Simulation summary

Formula	Space group	System	observed	Method	Remark	Result
InAuAgY	I-4m2, No. 119	-	-	DFT-LDA	-	electronic DOS in a window of about ±0.4 eV centered on the Fermi energy 0.385 states/eV per atom; frequency of the highest optical mode at Γ in the computed cell 192.4 cm^-1
Rb₂HOBr	P2₁/m, No. 11	-	-	rMS-RPBEl	-	average volume per atom 30.7 Å^3/atom
Na₂KAs	Fm-3m, No. 225	-	-	HSE12	-	calculated E_gap 1.49 eV
ordered Sn₀.₅Ge₀.₅O₂	I4₁md, No. 109	-	-	DFT-LDA	-	GeO₂–SnO₂ mixing energy (P42/mnm endmembers as reference) 46.28 meV/atom
Pt₃HfS₈	P-3m1, No. 164	-	-	r2SCAN+D3(BJ)	-	mass density 7.246 g cm⁻³; nearest-neighbor distance averaged over all atoms 2.424 Å; a-axis length 3.566 Å; average Hf-site bond length (6 nearest neighbors) 2.527 Å
C40 chromium disilicide	-	biaxially strained by -0.5% in the (0001) plane	unstrained CrSi2 (P6222): thermal conductivity = 6.28 W/(m K), thermal conductivity = 10.5 W/(m K) (single crystal, in the basal plane, 300 K, less the electrons' part), thermal conductivity = 14.5 W/(m K) (single crystal, along c, 300 K, less the electrons' part)	PET-OMat-S (machine-learned potential)	-	lattice thermal conductivity (κxx + κyy + κzz)/3 at 300 K 20.93 W/mK; basal-plane (⊥ c) lattice thermal conductivity at T = 300 K 19.89 W/mK; κL along the c axis at 300 K 23.01 W/mK; Tr(κL)/3 at 300 K with zero isotopic mass variance 21.79 W/mK
SrPtSeO6	P312	on the lattice of SrPtWO6	-	GGA-PBEsol	-	ε(0) 11.3
Cu₂VTiGe₄	P4mm, No. 99	-	-	OFR2	-	electronic DOS in a window of about ±0.2 eV centered on the Fermi energy 0.294 states/eV per atom
Ag₂Au₂CaBa	P-3m1, No. 164	under 8 GPa	-	sX-LDA	-	electronic DOS in a window of about ±0.2 eV centered on the Fermi energy 0.273 states/eV per atom
VZrN	P3m1, No. 156	-	-	HSE	-	heat of formation -1.01 eV/atom
RhRuHf₂	Fm-3m, No. 225	constrained to the Ti₂RuRh lattice	-	r²SCAN	-	EPC constant λ 0.441; average distance an electron travels between collisions at 300 K 6.981 nm
Zn₂La₂AsSbO₂	P4mm, No. 99	under biaxial strain of +2.4% in the (001) plane, other dimensions fixed	-	MACE-MPA-0 (machine-learned potential)	-	strain energy 11.97 meV/atom; mean biaxial stress (tension positive) 3.733 GPa
dimolybdenum nitride (Mo₂N)	R-3m, No. 166	under 8 GPa	-	SCAN+rVV10	-	electronic DOS in a window of about ±0.2 eV centered on the Fermi energy 0.526 states/eV per atom; average band velocity magnitude at EF 4.206 10⁵ m/s
PtLaGe	Fdd2, No. 43	-	-	r²SCAN	-	average volume per atom 23.1 Å^3/atom
iron mononitride (FeN)	I4/mmm, No. 139	-	-	GGA-PBEsol	-	mass density 7.222 g cm⁻³; nearest-neighbor distance averaged over all atoms 1.999 Å; a-axis length 2.835 Å; c lattice constant 3.998 Å; average Fe-site bond length (6 nearest neighbors) 2.003 Å
ZrGeO4	I41/a	-	-	DFT-LDA	-	calculated E_gap 3.81 eV
Ta₂AlLaO₈	Cmmm, No. 65	-	-	HSE	-	calculated E_gap 4.23 eV
Cd2Mg2S3Se	Pmm2	-	-	HSE	-	calculated E_gap 2.80 eV
monoclinic hafnium molybdate	C2/c, No. 15	under biaxial strain of +2% in the (001) plane, other dimensions fixed	-	PET-MAD-S 1.6 (machine-learned potential)	-	strain energy 8.051 meV/atom; mean biaxial stress (tension positive) 4.775 GPa
RuNbP	F-43m, No. 216	-	-	PET-MAD-S 1.6 (machine-learned potential)	-	bulk modulus B 178 GPa
Ca3Cd	Pm-3m	-	-	PET-OMat-S (machine-learned potential)	without LO-TO splitting	highest phonon wavenumber at q = 0 (without LO–TO splitting) 200 cm^-1
Nb₂Hf₂CN₂	Imm2, No. 44	-	-	GGA-PBEsol	-	average volume per atom 12.6 Å^3/atom
ordered Zr₂.₅Ti₀.₅Sn	I4/mmm, No. 139	-	-	GGA-PBEsol	-	electronic DOS in a window of about ±0.2 eV centered on the Fermi energy 1.220 states/eV per atom
GeBi2Te4	R-3m	-	-	optPBE-vdW	-	lowest optical phonon frequency at Γ (imaginary shown as negative) 20.12 cm^-1
Al₂InS₃	C2/m, No. 12	-	-	r2SCAN+D4	-	conduction-band effective mass 0.65 mₑ
Ni₅V	Cmmm, No. 65	-	-	DFT-LDA	-	calculated E_gap 0.00 eV
PbZn₂O₄	Fd-3m, No. 227	-	-	HSE	without LO-TO splitting	highest phonon wavenumber at q = 0 (without LO–TO splitting) 655 cm^-1
wurtzite magnesium telluride	P6₃mc, No. 186	-	band gap = 3.49 eV (β, wurtzite, direct)	QSGW	-	calculated E_gap 4.43 eV
SrRu2P2	Fmmm	-	-	GGA-PBEsol	-	calculated E_gap 0.00 eV
Ga₃Cu₂	P-3m1, No. 164	+1.5% uniaxial strain parallel to [0001]	-	HSE	without LO-TO splitting	highest phonon wavenumber at q = 0 (without LO–TO splitting) 208 cm^-1
sodium metaantimonite (NaSbO₂)	C2/c, No. 15	-	-	r²SCAN	-	conduction-band effective mass 0.41 mₑ
PdHf	Cmcm, No. 63	-	-	r²SCAN	-	average volume per atom 18.5 Å^3/atom